DFT results

According to WC, BaYCuTe3 [Cmcm] has a calculated bandgap of 0.34 eV.
According to HSE06, Ag$_{6}$SeO$_{6}$ [R$\bar{3}$] (ε$_{biax}$ = -1% in the (11$\bar{2}$0) plane) has a calculated bandgap of 0.93 eV.
At the HSE06 level, Zn$_{2}$MgO$_{3}$ [P3m1] shows a calculated bandgap of 2.96 eV. In experiments on Zn2MgO3 (alloy, P63mc), the band gap is 3.99 eV (film, optical transmission).
According to DD-RSH-CAM, Al$_{2}$MgGeO$_{6}$ [R$\bar{3}$] has a calculated bandgap of 8.81 eV.
At the PBEsol level, ZrCu$_{2}$Cs$_{2}$Te$_{4}$ [C222] (ε$_{biax}$ = -2.25% in the (001) plane) shows a calculated bandgap of 1.02 eV.
According to PBEsol+D3(BJ), Bi$_{3}$Ba$_{4}$LiO$_{12}$ [Im$\bar{3}$m] has a calculated bandgap of 0.42 eV.
According to r2SCAN+D3(BJ), C$_{7}$H$_{8}$O$_{2}$Te [P$\bar{1}$] (under uniaxial strain of -0.75% in the [010] direction) has a calculated bandgap of 2.19 eV.
At the rMS-RPBEl level, B2 AlPd [Pm$\bar{3}$m] (under uniaxial strain of -1% in the [111] direction) shows a calculated bandgap of 0.00 eV.